First-principles data

| compound | space group | system | method | remark | result | observed |
|---|---|---|---|---|---|---|
| SrPbSn<sub>2</sub>O<sub>6</sub> | I-42m | -1.5% isotropic strain within the (100) plane | hybrid DFT (HSE06) | - | computed smallest direct gap 3.835 eV; median energy of the optical transitions 9.368 eV; energy relative to the unstrained cell 6.354 meV/atom; mean in-plane stress, positive in tension -4.954 GPa | - |
| CdHg7S5Se3 | P3m1 | - | DFT (r2SCAN) | - | volume 27.4 Å³ per atom | - |
| ordered Ba<sub>0.5</sub>Ca<sub>0.5</sub>Ta<sub>0.5</sub>Nb<sub>0.5</sub>O<sub>3</sub> | F-43m | +2% axial strain in the [001] direction | PBEsol+DMFT | - | computed band gap 0.00 eV | - |
| La<sub>4</sub>OsRhFe<sub>2</sub>Si<sub>8</sub> | Cm | - | DFT (r2SCAN) | - | shortest distance from Rh to its first shell of neighbours 2.325 Å; longest distance from Rh to its first shell of neighbours 2.383 Å | - |
| CeNi | Cmcm | -0.5% axial strain in the [010] direction | HISS | - | density of states within about 0.2 eV of the Fermi level 0.613 states/eV per atom; mean Fermi velocity 3.313 10⁵ m/s | - |
| Fe<sub>3</sub>Pt | Immm | - | PBEsol+SOC | - | net magnetic moment 2.12 μB per atom | Fe3Pt (Cu3Au (L1_2) type, ordered, Pm-3m): saturation moment per atom = 2.2 μB (extrapolated to 0 K, magnetization) |
| CaLaAuSSe<sub>2</sub> | Cmcm | 6 GPa | DFT (r2SCAN) | - | hole mass (harmonic mean over directions) 0.788 m_e | - |
| MnSe | P-3m1 | -2% isotropic strain within the (0001) plane | r2SCAN+rVV10 | - | largest spin moment on one atom 4.236 μB; median energy of the optical transitions 5.301 eV; energy relative to the unstrained cell 4.790 meV/atom; mean in-plane stress, positive in tension -1.885 GPa | - |
| V2PdAuS4 | P312 | +1% uniaxial strain along [0001] | DFT (r2SCAN) | - | volume 16.4 Å³ per atom | - |
| ZnGa<sub>2</sub>SnO<sub>6</sub> | R3 | +2% axial strain in the [11-20] direction | PET-MAD-S 1.6 (machine-learned potential) | - | energy relative to the unstrained cell 3.080 meV/atom; uniaxial stress, positive in tension 4.771 GPa | - |
| CuPtAgAl | F-43m | - | LAK | - | volume 15.4 Å³ per atom | - |
| In<sub>5</sub>P<sub>2</sub>Bi<sub>2</sub>Sb | C2 | - | DFT (r2SCAN) | - | computed band gap 0.00 eV | - |
| KInSe<sub>2</sub> | I-42d | - | M06-SX | - | volume 31.8 Å³ per atom | KInSe2 (C2/c): volume = 31.17 Å³/atom (diffraction) |
| Ti<sub>3</sub>MoCu<sub>3</sub> | R3m | 1.5 GPa | EAM (force field) | - | volume 15.3 Å³ per atom | - |
| Ir<sub>2</sub>CuAl<sub>4</sub> | R-3m | - | PET-OMAD-S (machine-learned potential) | - | volume 14.6 Å³ per atom | - |
| TaPd7 | Fm-3m | - | SevenNet-0 (machine-learned potential) | without LO-TO splitting | highest zone-center phonon frequency 196 cm⁻¹ | - |
| LuFe2O4 | R-3m | - | DFT (PBEsol) | - | density of states within about 0.2 eV of the Fermi level 0.506 states/eV per atom; spin polarisation near the Fermi level -91.67 %; largest spin moment on one atom 3.502 μB | - |
| BaGe<sub>3</sub>O<sub>4</sub> | P-62c | - | hybrid DFT (HSE06) | - | computed band gap 3.07 eV | - |
| ThRhAs | F-43m | on the lattice of ThRhSb | TASK | - | hole mass (harmonic mean over directions) 0.166 m_e | - |
| ScSi<sub>2</sub> | P6/mmm | - | DFT (PBEsol) | - | volume 16.5 Å³ per atom | volume = 14.97 Å³/atom (diffraction) |
| trigonal K<sub>2</sub>GeF<sub>6</sub> | - | biaxially strained by +2.4% in the (0001) plane, cell otherwise fixed | DFT (PBEsol) | - | computed band gap 5.89 eV | - |
| cubic Ti4Co3IrBi4 | P-43m | - | LDA+U | - | computed band gap 0.42 eV | - |
| orthorhombic GeS | - | - | DFT (LDA) | - | computed smallest direct gap 0.981 eV | smallest direct gap = 1.7 eV (single crystal, 20 K, photoreflectance) |
| NiAgAs | F-43m | - | PET-OMat-S (machine-learned potential) | - | formation energy 0.07 eV per atom | - |
| TiNb<sub>11</sub> | Cmmm | - | hybrid DFT (HSE06) | - | density of states within about 0.4 eV of the Fermi level 1.181 states/eV per atom | - |
| C<sub>8</sub>H<sub>6</sub>Cl<sub>2</sub>N<sub>2</sub> | Pca2<sub>1</sub> | - | rVV10 | - | hole mass (harmonic mean over directions) 1.623 m_e | - |
| ordered Ge<sub>0.5</sub>Sn<sub>0.5</sub>Hf<sub>3</sub>C<sub>3</sub> | R3m | - | DFT (r2SCAN) | - | volume 17.0 Å³ per atom | - |
| Nb<sub>2</sub>As<sub>2</sub>P | Cm | lattice parameters set to Mo<sub>2</sub>As<sub>2</sub>P values | hybrid DFT (HSE06) | - | computed band gap 0.00 eV | - |
| MgAg<sub>2</sub>TeSe<sub>4</sub> | Imma | Imma-ordered, unlike-pair fraction 46% | DFT (r2SCAN) | - | volume 22.4 Å³ per atom | - |
| Zr3AlC | Pm-3m | +0.5% biaxial strain in the (001) plane | DFT (r2SCAN) | - | density 5.585 g/cm³; mean distance to the nearest neighbour 2.450 Å; shortest distance from Zr to its first shell of neighbours 2.254 Å; longest distance from Zr to its first shell of neighbours 2.271 Å; strain normal to the (001) plane -0.240 % | - |
| ordered AlGaS<sub>0.5</sub>Se<sub>2.5</sub> | P-3m1 | - | BEEF-vdW | - | lowest optical phonon at the zone centre (negative if imaginary) -182.0 cm⁻¹ | - |
| Cu2ZnSnS4 | I-4 | +2.4% biaxial strain in the (110) plane | DFT (r2SCAN) | - | computed band gap 0.39 eV | - |